Computed values

r²SCAN+rVV10 run on Zr2VFe3 (space group R-3m) (remark: doubtful) finished: formation energy = -0.16 eV per atom
r²SCAN+rVV10 run on LaIrNi (space group Imma) finished: formation energy = -0.56 eV per atom
RPA@PBEsol run on Co2AlSi (space group P4/mmm) (remark: doubtful: it includes the strain energy of another functional's geometry) finished: formation energy = -0.42 eV per atom
PBEsol run on Nb2GeC MAX phase (space group P6_3/mmc) finished: formation energy = -0.64 eV per atom
PBEsol run on Nb6Al2InC3 (space group Cm) finished: formation energy = -0.55 eV per atom
MACE-MPA-0 (machine-learned potential) run on Rh2CuAl (space group P4/mmm) finished: formation energy = -0.55 eV per atom
MACE-MPA-0 (machine-learned potential) run on W3Mo (space group Cmcm) finished: formation energy = 0.00 eV per atom
PET-OMat-S (machine-learned potential) run on Rb3ScAl2Sb3H3 (space group R3) finished: formation energy = -0.37 eV per atom
PBEsol run on Ti2Ga (space group Immm) finished: formation energy = -0.40 eV per atom; vs experiment: Ti2Ga (P63/mmc): formation enthalpy -117 kJ/mol (powder, 298 K, direct synthesis calorimetry)
r²SCAN+D3(BJ) run on Ga3AlPSb3 (space group Cm) (remark: doubtful: it includes the strain energy of another functional's geometry) finished: formation energy = -0.26 eV per atom
PET-OMat-S (machine-learned potential) run on CaPdGeSi2 (space group I4mm) finished: formation energy = -0.49 eV per atom
PBEsol run on Be2HgZn3Te6 (space group P3m1) finished: formation energy = -0.29 eV per atom
optB88-vdW run on Mg2CdHgZnTe5 (space group Cm) (remark: doubtful: it includes the strain energy of another functional's geometry) finished: formation energy = -0.55 eV per atom
HSE06 run on Hf4Al2CB (space group P-3m1) (remark: doubtful: it includes the strain energy of another functional's geometry) finished: formation energy = -0.60 eV per atom
PBEsol run on YAu3P (space group I4mm) finished: formation energy = -0.54 eV per atom
PET-OMat-S (machine-learned potential) run on AgYPd2 (space group P4/mmm) finished: formation energy = -0.60 eV per atom
vdW-DF-C09 run on SrVO2 (space group C2/m) finished: formation energy = -2.47 eV per atom
SevenNet-l3i5+D3(BJ) (machine-learned potential) run on Sr2SnPbO6 (space group Cm) finished: formation energy = -2.01 eV per atom
AM05 run on NiPd3Si8 (space group Pm-3m) finished: formation energy = -0.34 eV per atom
LDA run on Fe4TiSi3 (space group P4/mmm) finished: formation energy = -0.80 eV per atom
PET-OMAD-S (machine-learned potential) run on LaYSc2Au4Al4 (space group C2/m) finished: formation energy = -0.77 eV per atom
vdW-DF3-opt1 run on HfTiNbCu (space group P4mm) finished: formation energy = -0.04 eV per atom
PBEsol run on CuAgCdSnS2Te2 (space group C2) finished: formation energy = -0.25 eV per atom
PBEsol run on GaAlBP3 (space group Imm2) finished: formation energy = -0.27 eV per atom
r²SCAN run on In2Ga5As7 (space group I-4m2) finished: formation energy = -0.42 eV per atom
r²SCAN+rVV10 run on Ge3Te4 (space group R-3m) finished: formation energy = -0.03 eV per atom
PET-OMAD-S (machine-learned potential) run on W4Cu (space group I4/m) finished: formation energy = 0.29 eV per atom
r²SCAN run on FeNi5Zn2C2 (space group I4/mmm) finished: formation energy = -0.01 eV per atom
PBEsol+D3(BJ) run on H5NCl2 (space group Imm2) finished: formation energy = -0.73 eV per atom
r²SCAN+D3(BJ) run on WHf2S5Te (space group P3m1) finished: formation energy = -1.18 eV per atom
mBEEF run on KSrIrH6 (space group F-43m) finished: formation energy = -0.59 eV per atom
LDA run on GaAl4P5 (space group I-4m2) finished: formation energy = -0.56 eV per atom